Crystal  Symmetry  Case  Theory  Remark  Result  experimental value
MgCd2Se2S  Cmc2_1  bands: hse06, direction: fastest, kelvin: 300, field: 100, length: 50, alpha: 1.4  ensemble Monte Carlo (on r2SCAN's valleys corrected by HSE06, with an input set by hand)  with an input chosen by hand  electron v_avg from x = 0 to 50 nm under an applied field of 100 kV/cm 2.02 10⁷ cm/s; longitudinal electron mobility (∥ E, Monte Carlo) 390 cm2/V·s  -
Sr6Y2Al4O15  C2  -  r2SCAN+rVV10  -  compression modulus 105 GPa  -
GdWO4Br  P-1  -  Meep, on r2SCAN+U with the gap of HSE06  -  248 nm extinction ratio as a wire-grid polarizer 3.2 dB; WGP transmission T (λ = 248 nm) 89 %  -
La2Al2Pb3  C2/m  -  r2SCAN, at 300 K with vibrations  -  V(300 K) from r2SCAN with phonon contributions 29.49 A^3/atom  -
LiCrSi2O6  C2/c  -  r2SCAN+U  the magnetic order is undecided  maximum local magnetic moment 2.40 μ_B; spontaneous magnetization 0.00 T; magnetic energy difference ΔE = E_other − EFM (lowest-energy other order) 0.0 meV per magnetic atom  LiCrSi2O6 (P21/c): ordered moment = 2.06 μB (for Cr, by neutron diffraction)
RuP  P2_1/c  -  r2SCAN, harmonic  -  r2SCAN wavenumber of the lowest Γ-point optical phonon (negative when imaginary) 80 cm⁻¹; max. phonon frequency at q = 0 (r2SCAN, without NAC) 474 cm⁻¹; r2SCAN minimum phonon frequency ω_min over cell-doubling modes (< 0 if imaginary) 59 cm⁻¹; r²SCAN minimum phonon frequency (negative if imaginary, otherwise set to 0) 0 cm⁻¹; r²SCAN maximum phonon frequency ω_max 479 cm⁻¹; average phonon frequency ⟨ω⟩ calculated with r2SCAN 255 cm⁻¹  -
YIr2P  I4_1/amd  -  r2SCAN  -  magnetization M 0.00 μ_B/atom  -
Li5Ti2V3O10  P-1  -  Boltzmann equation in r2SCAN+U  without scattering by spins  lattice thermal conductivity anisotropy κ_max/κ_min at 300 K (r2SCAN+U, BTE) 1.40; smallest principal value of the lattice thermal conductivity tensor at 300 K from the Boltzmann transport equation with r²SCAN+U 4.70 W m⁻¹ K⁻¹; orientation-averaged phonon thermal conductivity at T = 300 K from r²SCAN+U Boltzmann transport calculations 5.78 W m⁻¹ K⁻¹  -
CdGaSbTe  R3m  temperature: 300, mass of: Cd, mass: 200.6  Boltzmann equation in r2SCAN+rVV10, with Cd's mass set to 200.6  -  orientation-averaged phonon thermal conductivity at 300 K from the Boltzmann transport equation using r²SCAN and a modified mass for one element 5.87 W m⁻¹ K⁻¹; lattice thermal conductivity along the most conductive direction at 300 K (BTE, r2SCAN, atomic mass of one element changed) 6.42 W m⁻¹ K⁻¹; minimum over directions of the lattice thermal conductivity κl at 300 K from r2SCAN Boltzmann transport with mass substitution on one element 4.76 W m⁻¹ K⁻¹; lattice thermal conductivity anisotropy κ_max/κ_min at 300 K with one element's mass changed (BTE, r2SCAN) 1.35; r2SCAN BTE isotope-pure κph at T = 300 K, averaged over directions, with one element assigned a different mass 5.98 W m⁻¹ K⁻¹; mean phonon Γ/ω at 300 K (r2SCAN BTE, atomic mass of one species altered) 1.58 %  -
Zr2Pd2In  P4/mbm  -  r2SCAN  -  ρ_calc 8.77 g/cm³; E_hull (compound itself excluded from the hull) 9 meV per atom; cohesive energy Ec 5.11 eV atom⁻¹; Fermi-level density of states 0.54 per eV per atom  -
Sc4TiN5  C2/m  -  r2SCAN  -  modulus of rigidity (G) 179 GPa; Young's modulus of elasticity 426 GPa  -
Sr3CuMnO6  C2/c  double counting: following, kelvin: 600  PBEsol+DMFT at 600 K  -  magnetic-ion character at the poorer band edge in DMFT, set to 0 if gapless or if a wide band determines the gap 26 %  -
Ga2Si2O7  P-1  temperature: 300  Boltzmann equation in r2SCAN  -  isotropic average of the lattice thermal conductivity at 300 K at the r2SCAN level 14.1 W m⁻¹ K⁻¹; lowest principal lattice thermal conductivity at 300 K from the phonon Boltzmann equation with r2SCAN force constants 11.00 W m⁻¹ K⁻¹; ratio of maximum to minimum directional lattice thermal conductivity at 300 K from the Boltzmann transport equation with the r2SCAN functional 1.50; ⟨Γ/ω⟩ (phonon BTE, r2SCAN, 300 K) 1.50 %; Wigner coherence term as a fraction of the total lattice thermal conductivity at 300 K (r2SCAN, Boltzmann transport) 2.00 %  -
PrRe4Si2  Cmmm  (010) surface  r2SCAN  -  work function φ 2.15 eV  -
MgTaB4  P6/mmm  -  r2SCAN  -  magnetization M 0.00 μ_B/atom  -
orthorhombic Gd2TiO5  -  -  r2SCAN+U  -  ρ_calc 6.59 g/cm³; E_hull (compound itself excluded from the hull) -25 meV per atom  -
Cr2Rh2N  P4/mmm  -  r2SCAN  -  formation energy per atom -0.18 eV atom⁻¹  -
AgCuIn10S16  P-4m2  -  r2SCAN's bands fitted to HSE06's (with spin-orbit coupling)  -  energy gap Eg of the band structure used, at the HSE06+SOC level 0.95 eV  -
KBiO2  C2/c  -  a photodiode's simulation (drift-diffusion, with HSE06's gap and AMSET on r2SCAN's bands)  -  photodiode f_3dB 1.17 GHz; bandwidth-efficiency product (BEP) 1.17 GHz; saturation photocurrent per unit area 73.3 A/cm²; photodiode quantum efficiency (QE) at 193 nm 100 %  -
BaLa3Se4  R-3m  -  r2SCAN  -  r2SCAN plasma frequency 3.71 eV; r2SCAN resistivity of a square wire of width 8 nm at 300 K 51.1 micro-ohm cm; electron-phonon resistivity at 77 K in the Ziman approximation 7.60 micro-ohm cm; Drude relaxation time at 300 K (r2SCAN) 9.4 fs; temperature coefficient of the phonon-limited resistivity at 300 K in r2SCAN 0.346 % per K; resistivity anisotropy ρ_max/ρ_min (r2SCAN) 1.63  -
(312)-oriented W2B surface  I4/mcm  -  r2SCAN  -  work function φ 4.57 eV  -
FeCrTeO6  P42nm  -  r2SCAN  -  magnetization M 0.22 μ_B/atom  -
B2 MgAg  Pm-3m  -  r2SCAN  -  line resistivity at 8 nm linewidth and 300 K (square cross-section, r2SCAN with any spin-orbit coupling correction) 12.7 micro-ohm cm; τ_Drude (300 K, r2SCAN, SOC-corrected where applicable) 17.6 fs; phonon contribution to the resistivity at 77 K from Ziman's formula with the r2SCAN functional and any spin-orbit coupling (SOC) correction 0.72 micro-ohm cm; bare plasma frequency from the r2SCAN functional, after any correction for spin-orbit effects 8.63 eV; temperature coefficient of the phonon-limited resistivity at 300 K (r2SCAN, with any spin-orbit correction) 0.353 % per K; electrical resistivity anisotropy ratio (max/min) 1.00  -
RuSi2  Cmce  -  r2SCAN  -  aa component of the lattice thermal conductivity tensor at 300 K (BTE with r2SCAN force constants) 21.38 W m⁻¹ K⁻¹; κ_lat,b (300 K, BTE, r2SCAN) 19.62 W m⁻¹ K⁻¹; c-axis lattice thermal conductivity at 300 K from the Boltzmann transport equation with r2SCAN 18.79 W m⁻¹ K⁻¹; κ-weighted median phonon MFP (r2SCAN, BTE, 300 K) 65.1 nm; isotopically pure average lattice thermal conductivity at 300 K (r2SCAN, BTE) 21.02 W m⁻¹ K⁻¹; fractional four-phonon contribution to the inverse lifetime of heat-carrying phonons at 300 K from Boltzmann transport theory at the r2SCAN level 1.7 %  -